First-principles data

Compound & Space group & Case & Functional & Calculated band-gap energy [eV] & measured \\
\hline
B1 Lu1 S3 & C2/m, No. 12 & using the LaBS3 cell parameters & DFT-r2SCAN & 2.3 & - \\
PbGe2Te3 & Cm & +1% biaxial strain in the (001) plane & mBJ & 0.8 & - \\
CaMgAu2 & P4/mmm & - & HISS & 0.0 & - \\
MnSiO3 & R-3 & +1.6% biaxial strain in the (0001) plane, other dimensions held & DFT-r2SCAN & 3.6 & - \\
roquesite (CuInS2) & - & - & N12-SX & 1.4 & band gap = 1.53 eV (chalcopyrite, 300 K) \\
Al1 Hf1 Ni1 Pt1 & F-43m, No. 216 & - & DFT-PBEsol & 0.0 & - \\
As2 Ba1 Ca1 & P-6m2, No. 187 & - & vdW-DF3-opt1 & 0.0 & - \\
Ag1 Ba1 Bi1 Sr1 & F-43m, No. 216 & (111) in-plane biaxial strain of +3% & HISS & 0.2 & - \\
Ni1 Ru5 & P-6m2, No. 187 & - & r2SCAN-L & 0.0 & - \\
As2 H2 O6 Ti1 & P-3, No. 147 & using the TiAs2O6F2 cell parameters & SCAN+rVV10 & 3.5 & - \\
Al2 As1 Ga3 N2 P2 & Cm, No. 8 & - & DFT-r2SCAN & 0.0 & - \\
As1 Mg2 P1 Sr1 & P3m1, No. 156 & using the CaMg2PAs cell parameters & M08-HX & 3.7 & - \\
AlGa4P4Sb & R3m & - & DFT-r2SCAN & 0.2 & - \\
O3 Sn2 & R-3, No. 148 & - & DFT-HSE06 & 3.2 & - \\
Al3 In5 P8 & Cm, No. 8 & - & BEEF-vdW & 1.2 & - \\
Ca2Cd3Se4Te & Cm & - & DFT-r2SCAN & 1.1 & - \\
Mg5 Se2 Te3 & R3m, No. 160 & - & DFT-HSE06 & 2.6 & - \\
Al1 In1 P2 & P3m1, No. 156 & P = 2 GPa & DFT-HSE06 & 2.2 & Al0.5In0.5P (alloy, F-43m): smallest direct gap = 2.69 eV (film, 5 K) \\
Bi1 Li1 Na2 & P6_3/mmc, No. 194 & - & DFT-HSE06 & 0.5 & - \\
Cl2 I2 Li3 Na1 & C2, No. 5 & - & DFT (LDA) & 3.8 & - \\
O2 Zr1 & C2/m, No. 12 & using the SnO2 cell parameters & DFT-r2SCAN & 4.6 & unstrained O2 Zr1 (phase not stated): band gap = 5.8 eV \\
Bi1 Ge1 Se1 Te2 & C2, No. 5 & - & evGW0@r2SCAN & 0.9 & - \\
BaHfN2 & P4/nmm & - & MS-B86bl & 1.4 & band gap = 2.17 eV (polycrystal, optical absorption edge) \\
BaZn2GaGe & I-4m2 & on the lattice of BaAu2GaGe & DFT-HSE06 & 0.0 & - \\
S2 Se4 Ti1 Zr2 & C2/m, No. 12 & - & r2SCAN+D3(BJ) & 0.4 & - \\
Hf5 Mo1 & Cmmm, No. 65 & - & WC & 0.0 & - \\
B3 Ca5 F1 O9 & Cm, No. 8 & P = 6 GPa & DD-RSH-CAM & 8.7 & - \\
Ga2 Se4 Zn1 & I-42m, No. 121 & using the ZnIn2Se4 cell parameters & LC-ωPBE & 6.0 & unstrained Ga2 Se4 Zn1 (defective stannite, I-42m): band gap = 2.32 eV (single crystal, 298 K, optical absorption) \\
Nb1 O8 Ta1 Y2 & P2, No. 3 & - & DFT-HSE06 & 5.3 & - \\
Ba1 N2 Sn1 & I-42d, No. 122 & - & r2SCANh & 2.6 & - \\
C49 HfSi2 & Cmcm & at 4 GPa & DFT-HSE06 & 0.0 & HfSi2 (Cmcm) at ambient pressure: band gap = 0 eV (metallic, no gap) \\
Ag2HgSiSTe3 & Cm & - & HSEsol+SOC & 1.0 & - \\